Task: estimate the PET-OMat-S (machine-learned potential) result for ferroelectric lithium tantalate.
Answer: average volume per atom 11 A^3/atom
Experimentally, it has a volume of 10.56 Å³/atom (diffraction).

Task: estimate the PET-OMAD-S (machine-learned potential) result for Cu2LiRbTe2 [P-3m1, #164].
Answer: average volume per atom 23 A^3/atom

Q: What does SevenNet-l3i5 (machine-learned potential) give for Ti6ZrN7 [C2/m, #12] (-1.5% biaxial strain in the (001) plane)?
A: The average volume per atom is 10 A^3/atom.

Task: estimate the PBE result for TiWSi2 [R-3m, #166].
Answer: average volume per atom 16 A^3/atom

Q: What does PBE+U give for Ho4Gd2Ni2Al [Immm]?
A: The average volume per atom is 25 A^3/atom.

Q: What does LDA give for B4Si [R-3m, #166]?
A: The average volume per atom is 9 A^3/atom.

Task: estimate the PBEsol result for Cd2STe [P3m1, #156].
Answer: average volume per atom 29 A^3/atom

Task: estimate the PET-MAD-S 1.6 (machine-learned potential) result for KTaO3 [Pm-3m].
Answer: average volume per atom 13 A^3/atom
As measured, KTaO3 (Pm-3m) has a volume of 12.69 Å³/atom (298 K, diffraction).

Q: What does PET-OMAD-S (machine-learned potential) give for Y3In2AlN6 [P4mm]?
A: The average volume per atom is 13 A^3/atom.

Task: estimate the MACE-MPA-0 (machine-learned potential) result for TiSi3O8 [Cmmm].
Answer: average volume per atom 9 A^3/atom

Task: estimate the PBEsol result for half-Heusler SnCuMg.
Answer: average volume per atom 19 A^3/atom
In the lab, SnCuMg (F-43m) shows a volume of 20.09 Å³/atom (diffraction).

Task: estimate the PBE result for Au2Na [Fd-3m].
Answer: average volume per atom 21 A^3/atom
Measurements on it find a volume of 20.16 Å³/atom (diffraction).

Q: What does PBEsol give for Au2In6Sn [P-3m1] (P3m1 order with 17% unlike pairs)?
A: The average volume per atom is 25 A^3/atom.

Q: What does r²SCAN give for rubidium lead bromide [Pm-3m, #221] (at 2 GPa)?
A: The average volume per atom is 38 A^3/atom.

Q: What does PET-OMat-S (machine-learned potential) give for Ag6GeCrS8 [Pm, #6]?
A: The average volume per atom is 23 A^3/atom.

Task: estimate the r²SCAN result for NiAs-type MoN [P63/mmc] (+0.75% biaxial strain in the (0001) plane).
Answer: average volume per atom 10 A^3/atom
Measurements on unstrained MoN (P63mc) find a volume of 10.01 Å³/atom (diffraction).

Task: estimate the LAK result for AuTe2I [Pmma, #51].
Answer: average volume per atom 34 A^3/atom
Measurements on AuTe2I (Pmma) find a volume of 30.24 Å³/atom (diffraction).

Task: estimate the MACE-MPA-0 (machine-learned potential) result for PbHgSSe [P3m1].
Answer: average volume per atom 33 A^3/atom

Task: estimate the PBEsol result for CsCl-type CdSc.
Answer: average volume per atom 21 A^3/atom

Q: What does PBE give for MoCrCN [R3m, #160]?
A: The average volume per atom is 10 A^3/atom.

Task: estimate the LDA result for MoNbSe2S2 [P-6m2, #187].
Answer: average volume per atom 19 A^3/atom

Task: estimate the r²SCAN result for orthorhombic CaTiO3 [Pnma].
Answer: average volume per atom 11 A^3/atom
Experiment gives it a volume of 11.18 Å³/atom (diffraction).

Q: What does PET-OMat-S (machine-learned potential) give for MoTaZr2C4 [C2/m, #12] (-3% biaxial strain in the (100) plane)?
A: The average volume per atom is 11 A^3/atom.

Task: estimate the MACE-MPA-0 (machine-learned potential) result for Cu3NiPt2 [P-3m1, #164] (+1% biaxial strain in the (0001) plane).
Answer: average volume per atom 14 A^3/atom

Task: estimate the PET-OMat-S (machine-learned potential) result for In5AlP6 [P3m1].
Answer: average volume per atom 25 A^3/atom

Q: What does PBEsol give for Y2MgGe2 [P4/mbm, #127] (+1.5% biaxial strain in the (100) plane)?
A: The average volume per atom is 22 A^3/atom.

Q: What does PBE+D3 give for Ca2AsCl [P3m1] (+3% biaxial strain in the (0001) plane)?
A: The average volume per atom is 31 A^3/atom.

Q: What does PBE give for Fe2Mn [P-3m1, #164] (+1.5% biaxial strain in the (10-10) plane)?
A: The average volume per atom is 12 A^3/atom.

Task: estimate the PBE+D3(BJ) result for CdSn2ZnO4 [P4mm] (at 1.5 GPa).
Answer: average volume per atom 15 A^3/atom

Task: estimate the PET-OMat-S (machine-learned potential) result for parkerite-type Bi2Pd3Se2 (-1% biaxial strain in the (100) plane).
Answer: average volume per atom 22 A^3/atom

Task: estimate the PBE result for Ge3Si3N8 [R-3m] (+0.5% biaxial strain in the (0001) plane).
Answer: average volume per atom 9 A^3/atom

Q: What does PBE give for Ga2Ni7Ti4 [Pbam, #55]?
A: The average volume per atom is 13 A^3/atom.